DFT results

[MACE-MPA-0 (machine-learned potential)] AlN₅Sc₃Y [R3m, no. 160]: lowest zone-centre optic mode frequency (negative when imaginary) = 111.6 cm-1
[DFT (PBEsol)] L12 AlNi₃, lattice parameters set to MnNi₃ values: mean nearest-neighbour (NN) spacing = 2.478 Å, average of the 12 shortest interatomic distances from the Al site = 2.478 Å
[PET-OMat-S (machine-learned potential)] AlBi₂FeO₆ [R3, no. 146]: arithmetic mean of the Voigt and Reuss shear moduli = 55.77 GPa, Young's modulus (Voigt–Reuss–Hill average) = 144.2 GPa, c11 = 244.0 GPa, c12 = 115.8 GPa, c13 = 46.10 GPa, c33 = 174.4 GPa
[DFT (PBE)] LiMn₂NaTe₄ [Pm, no. 6]: computed E_gap = 0.00 eV
[DFT-LDA] SSb₂SeTe [R3m, no. 160]: computed E_gap = 0.33 eV
[DFT-LDA] Mg₃Te₄Zn [Pm3̄m, no. 221] (remark: doubtful): electronic density of states near the Fermi level (within about 0.2 eV) = 0.208 states/eV per atom
[DFT (PBEsol)] BiO₃Rb [Pm3̄m, no. 221], uniaxial strain ∥ [110]: -2.4%, transverse dimensions constant: elastic strain energy = 5.830 meV/atom, uniaxial tensile stress (negative in compression) = -4.970 GPa
[HSE06@PBE] Al₂O₃ [R3m, no. 160], +2.4% [0001] uniaxial strain: computed direct gap Eg,dir = 5.930 eV [measured: unstrained Al2O3 (α, R-3c): band gap 8.8 eV (300 K)]
[SevenNet-0 (machine-learned potential)] IrCu [P-6m2]: c44 = 56.28 GPa, ν_VRH = 0.380, polycrystalline P-wave velocity = 4.752 km/s, transverse elastic wave velocity in the polycrystal = 2.090 km/s, θD from elastic constants = 294.5 K
[DFT (PBE)] Mo₂S₇SeW₂ [Cm, no. 8]: directionally averaged hole effective mass (harmonic mean) = 0.686 m_e
[DFT (r2SCAN)] GaIn₃N₄ [Pm, no. 6]: density ρ = 6.724 g/cm^3, mean nearest-neighbour (NN) spacing = 2.055 Å
[PET-MAD-S 1.6+D3(BJ) (machine-learned potential)] zincblende OZn, -0.8% [111] uniaxial strain: volume per atom = 11.6 Å^3/atom [measured: unstrained OZn (P63mc): volume 11.80 Å³/atom (diffraction)]
[DFT (r2SCAN)] Al₃C₃Sc [P6₃/mmc, no. 194]: lowest zone-centre optic mode frequency (negative when imaginary) = 58.80 cm-1
[DFT (PBEsol)] AlTaW [P6̄m2, no. 187]: E_f = 0.22 eV atom⁻¹
[DFT (r2SCAN)] Au₆BSi₂ [P6̄2m, no. 189] (remark: doubtful: it includes the strain energy of another functional's geometry): E_f = 0.31 eV atom⁻¹
[DFT (r2SCAN)] Ge₃Si [P6̄m2, no. 187], +3% [0001] uniaxial strain: lowest zone-centre optic mode frequency (negative when imaginary) = 53.73 cm-1
[GLLB-SC] Br₃Cs₂Ge₂I₃ [Cm, no. 8], -1.2% biaxial strain parallel to (001): directionally averaged hole effective mass (harmonic mean) = 0.062 m_e
[MACE-MPA-0 (machine-learned potential)] CdMn₂Se₄Zn [Pm, no. 6], -1.5% biaxial strain parallel to (100): volume per atom = 26.1 Å^3/atom
[LAK] AsIrNi [P4/nmm, no. 129] (remark: doubtful): electronic density of states near the Fermi level (within about 0.2 eV) = 0.126 states/eV per atom
[mBJ] CdMg₄O₆Zn [Pm, no. 6]: computed E_gap = 4.31 eV
[DFT (PBEsol)] TeZn [P6₃mc, no. 186]: electron effective mass m* = 0.09 m_e [measured: TeZn (cubic, F-43m): electron mass 0.122 m_e]
[SevenNet-0 (machine-learned potential)] B2 NiGa [Pm-3m], -1% biaxial strain in the (110) plane: volume per atom = 12.3 Å^3/atom [measured: unstrained NiGa (Pm-3m): volume 12.02 Å³/atom (diffraction)]
[MS2] InAlP2 [P3m1]: volume per atom = 22.9 Å^3/atom
[HSE06@PBE] Pb2HfSnO6 [Pmm2], +0.8% uniaxial strain along [100]: computed E_gap = 3.51 eV